{"formula": "RbNaSiO3", "sg": "Cmce", "xc": "r2SCAN, of the electrons alone, at long wavelengths", "refractive index": 1.520, "birefringence": 0.025}
{"formula": "CsClO3 (caesium chlorate)", "sg": "#160", "xc": "r2SCAN, of the electrons alone, at long wavelengths", "refractive index": 1.560, "birefringence": 0.101, "measured": "refractive index 1.587 (powder, at 589 nm, in the basal plane, grain immersion in white light)"}
{"formula": "antiperovskite Mg3SbN", "xc": "r2SCAN, of the electrons alone, at long wavelengths", "refractive index": 3.220, "birefringence": 0.000}
{"formula": "Ac2MgHfO6", "sg": "#14", "xc": "PBEsol, of the electrons alone, at long wavelengths", "refractive index": 2.174, "birefringence": 0.022}
{"formula": "MgAs2O6", "sg": "#162", "xc": "r2SCAN, of the electrons alone, at long wavelengths", "refractive index": 1.857, "birefringence": 0.204}
{"formula": "LiMgVO4", "sg": "Cmcm", "xc": "r2SCAN, of the electrons alone, at long wavelengths", "refractive index": 1.847, "birefringence": 0.021}
{"formula": "NaAsF6 (sodium hexafluoroarsenate(V))", "sg": "#146", "xc": "r2SCAN, of the electrons alone, at long wavelengths", "refractive index": 1.322, "birefringence": 0.001}
{"formula": "B2 silver monochloride", "xc": "r2SCAN, of the electrons alone, at long wavelengths", "refractive index": 2.253, "birefringence": 0.000, "measured": "AgCl (phase not stated): refractive index 2.071 (at 589 nm, made by fusion)"}
{"formula": "tetragonal Sr2ZnMoO6", "xc": "r2SCAN, of the electrons alone, at long wavelengths", "refractive index": 2.200, "birefringence": 0.001}
{"formula": "BaBi2S4", "sg": "#62", "xc": "r2SCAN, of the electrons alone, at long wavelengths", "refractive index": 2.990, "birefringence": 0.284}
{"formula": "CaTiN2", "sg": "P4/nmm", "xc": "r2SCAN, of the electrons alone, at long wavelengths", "refractive index": 2.717, "birefringence": 0.130}
{"formula": "Lu2W3O12 (lutetium tungstate)", "sg": "#60", "xc": "r2SCAN, of the electrons alone, at long wavelengths", "refractive index": 1.660, "birefringence": 0.021}
{"formula": "perovskite holmium scandium oxide", "xc": "r2SCAN, of the electrons alone, at long wavelengths", "refractive index": 2.085, "birefringence": 0.056}
{"formula": "Hf2SiO6", "sg": "#149", "xc": "r2SCAN, of the electrons alone, at long wavelengths", "refractive index": 2.049, "birefringence": 0.064}
{"formula": "Na3BO3 (trisodium orthoborate)", "sg": "#44", "xc": "PBEsol, of the electrons alone, at long wavelengths", "refractive index": 1.573, "birefringence": 0.099}
{"formula": "NaLi3SiO4", "sg": "#77", "xc": "r2SCAN, of the electrons alone, at long wavelengths", "refractive index": 1.576, "birefringence": 0.005}
{"formula": "K3TbF6", "sg": "#146", "xc": "r2SCAN, of the electrons alone, at long wavelengths", "refractive index": 1.384, "birefringence": 0.007}
{"formula": "MgSiF6", "sg": "Fm-3m", "xc": "r2SCAN, of the electrons alone, at long wavelengths", "refractive index": 1.345, "birefringence": 0.000}
{"formula": "SrLa4Ti4O15", "sg": "#165", "xc": "r2SCAN, of the electrons alone, at long wavelengths", "refractive index": 2.349, "birefringence": 0.117}
{"formula": "Sr3B2N4", "sg": "#221", "xc": "r2SCAN, of the electrons alone, at long wavelengths", "refractive index": 1.970, "birefringence": 0.000}
{"formula": "Cs2RbTlF6", "sg": "#225", "xc": "r2SCAN, of the electrons alone, at long wavelengths", "refractive index": 1.499, "birefringence": 0.000}
{"formula": "LiBF4 (lithium borofluoride)", "sg": "#88", "xc": "r2SCAN, of the electrons alone", "refractive index": 1.334, "birefringence": 0.014}
{"formula": "NaAgBr2", "sg": "#123", "xc": "r2SCAN, of the electrons alone", "refractive index": 1.988, "birefringence": 0.003}
{"formula": "PbICl (lead chloroiodide)", "sg": "#129", "xc": "r2SCAN, of the electrons alone", "refractive index": 2.570, "birefringence": 0.098}
{"formula": "LiAgCl2", "sg": "#31", "xc": "r2SCAN, of the electrons alone, at long wavelengths", "refractive index": 1.720, "birefringence": 0.026}
{"formula": "SrPb2F6", "sg": "#139", "xc": "r2SCAN, of the electrons alone, at long wavelengths", "refractive index": 1.681, "birefringence": 0.024}
{"formula": "YP2O6F", "sg": "#24", "xc": "r2SCAN, of the electrons alone, at long wavelengths", "refractive index": 1.593, "birefringence": 0.053}
{"formula": "LuPO4 (lutetium(III) phosphate)", "sg": "#180", "xc": "r2SCAN, of the electrons alone, at long wavelengths", "refractive index": 1.679, "birefringence": 0.079, "measured": "LuPO4 (I41/amd): refractive index 1.675 (at 589 nm, in the basal plane)"}
{"formula": "half-Heusler LiMgP", "sg": "F-43m", "xc": "r2SCAN, of the electrons alone", "refractive index": 2.487, "birefringence": 0.000}
{"formula": "BaAl2O4", "sg": "I-4", "xc": "r2SCAN, of the electrons alone, at long wavelengths", "refractive index": 1.652, "birefringence": 0.015, "measured": "BaAl2O4 (P63): refractive index 1.683 (at 589 nm)"}
{"formula": "InGaSe2S", "sg": "Cc", "xc": "r2SCAN, of the electrons alone, at long wavelengths", "refractive index": 2.533, "birefringence": 0.127}
{"formula": "CsAgO", "sg": "I4/mmm", "xc": "r2SCAN, of the electrons alone", "refractive index": 1.915, "birefringence": 0.186}